DFT results

## CaZnO2 in P3_121, trigonal, (10-10) slab, slab thickness = 15.7 Å
hybrid DFT (HSE06) results
ionization potential (IP): 5.5 eV

## Zn7Se5Te2 in R3m, rhombohedral, Cl-on-Se substitution (site 2 of 5), site fraction 1/15
r²SCAN+D3(BJ)-ATM results
substitution energy E_sub: 1.3 eV

## Hf5CN4 in C2/m, monoclinic, (100) slab, slab thickness = 18.5 Å
r²SCAN+SOC results
vacuum work function: 3.9 eV

## Ru4Ir4Co in I4/mmm
hybrid DFT (HSE06) results
D(E) averaged from about 0.2 eV below to about 0.2 eV above EF: 0.720 states/eV per atom

## CaIn2SnBi2 in Pmc2_1, orthorhombic, (110) slab, slab thickness = 12.7 Å
DFT-PBEsol results
avg. NN distance rNN: 3.083 Å
extent of the slab's atomic coordinates along the surface normal: 11.95 Å
shortest nearest-neighbor distance: 2.987 Å

## CoNiInSb in Pmma
DFT (r2SCAN) results
D(E) averaged from about 0.4 eV below to about 0.4 eV above EF: 0.549 states/eV per atom
near-EF spin polarization: -21.63 %
largest local magnetic moment (spin contribution): 1.155 μB

## ZnSnSbBi in R3m, rhombohedral
DFT-PBEsol results
Debye temperature ΘD from the average sound velocity: 161.1 K

## Ti2NiZn5 in I4/mmm, tetragonal
DFT-PBEsol results
remark: without LO-TO splitting
ω_max(Γ): 314 1/cm

## PdAuSnBi in P3m1, trigonal, neutral Pd-site vacancy, 36-atom supercell, referenced to the pure elements
DFT-PBEsol results
E_form: 0.8 eV

## Au2Ga2Sn in P6_3/mmc, hexagonal
hybrid DFT (HSE06) results
calculated VBM–CBM gap: 0.0 eV

## VW2Ge3Si3 in I4mm, (110) surface, 9.1 Å film
DFT (r2SCAN) results
calculated VBM–CBM gap: 0.0 eV

## Ti4ZnGe7 in I-4m2, tetragonal, neutral Zn-site vacancy, periodic cell with 48 atoms
DFT (LDA) results
D(E) averaged from about 0.4 eV below to about 0.4 eV above EF: 0.453 states/eV per atom

## NbNi3 in Fmmm, orthorhombic
DFT-PBEsol results
cell volume per atom: 12 Å³ per atom
lab value: NbNi3 (Pmmn): volume = 12.44 Å³/atom (diffraction)

## BaAuSbTe3 in P2_1/m, monoclinic, As-on-Te substitution (next to 1 Au and 2 Sb), site fraction 1/12
r²SCAN+SOC results
substitution energy E_sub: 0.5 eV

## In2SnSe in I-42d, tetragonal, (110) slab, slab thickness = 9.0 Å
SCAN results
electron affinity: 3.9 eV

## Ca4Ag2ZnGa in R-3m, (11-20) surface, 10.3 Å film
DFT (r2SCAN) results
vacuum work function: 3.0 eV

## Pd4Au3Al in I4/mmm, tetragonal, (100) slab, slab thickness = 4.1 Å
r²SCAN+D3(BJ) results
remark: doubtful: it includes the strain energy of another functional's geometry
surface energy: 1.7 J/m2

## silicon monotelluride (SiTe) in Cmc2_1, orthorhombic
r²SCAN+D4 results
ΔHf: 0.0 eV/atom

## Mg3Au2Ag2 in R-3m, (10-11) surface, 11.7 Å film
DFT (r2SCAN) results
surface energy: 1.1 J/m2

## SrCuGa2Al in I-4m2, tetragonal, Au-on-Cu substitution, site fraction 1/5
PET-OMat-S (machine-learned potential) results
substitution energy E_sub: -0.8 eV

## In2PSb in I-42d
DFT (r2SCAN) results
ΔHf: -0.3 eV/atom

## Be2Si2As3P in Pm, monoclinic
SOGGA11 results
aggregate shear-wave velocity VS: 3.745 km/s
Debye temperature ΘD from the average sound velocity: 469.7 K

## BaB2SiSe6 in P1, neutral Se vacancy (site 4 of 6), 30-atom cell
N12-SX results
calculated largest eigenvalue gap in the neighborhood of the Fermi level: 2.894 eV
calculated energy gap between occupied and unoccupied states: 2.894 eV

## Na3Ba3AsSb2 in P-62m, hexagonal
DFT (r2SCAN) results
calculated largest eigenvalue gap in the neighborhood of the Fermi level: 1.090 eV
calculated energy gap between occupied and unoccupied states: 1.090 eV

## Ti2Ir6B in Fm-3m, cubic, neutral Ir-site vacancy, 36-atom supercell, referenced to the pure elements
DFT (r2SCAN) results
remark: doubtful
E_form: 2.1 eV

## Ga3Al2NP4, (010) film, around 8 Å in thickness, indices relative to the ordered structure's axes, outermost P exchanged for Sb
DFT (LDA) results
electron affinity: 4.0 eV

## Cd4S3Te in Cm
BLYP results
remark: doubtful
directionally averaged hole effective mass (harmonic mean): 0.267 m₀

## TiSnPt2Se8 in P-1, Sb substituting for Se (site 4 of 4), 1 in 16
DFT (r2SCAN) results
remark: doubtful: it includes the strain energy of another functional's geometry
substitution energy E_sub: 1.6 eV

## V2AlC MAX phase in P63/mmc, W substituting for V, 1 in 16
DFT (r2SCAN) results
substitution energy E_sub: 0.9 eV

## Ca2PtAu in P4/mmm, tetragonal
DFT (r2SCAN) results
D(E) averaged from about 0.4 eV below to about 0.4 eV above EF: 0.422 states/eV per atom

## Zr2Nb2C3 in C2/m, monoclinic
hybrid DFT (HSE06) results
ΔHf: -0.9 eV/atom

## AlB2-type HfB2 in P6/mmm, (11-20) surface, 7.8 Å film
DFT (LDA) results
calculated VBM–CBM gap: 0.0 eV
lab value: bulk HfB2 (P6/mmm): band gap = 0 eV (a metal, no gap)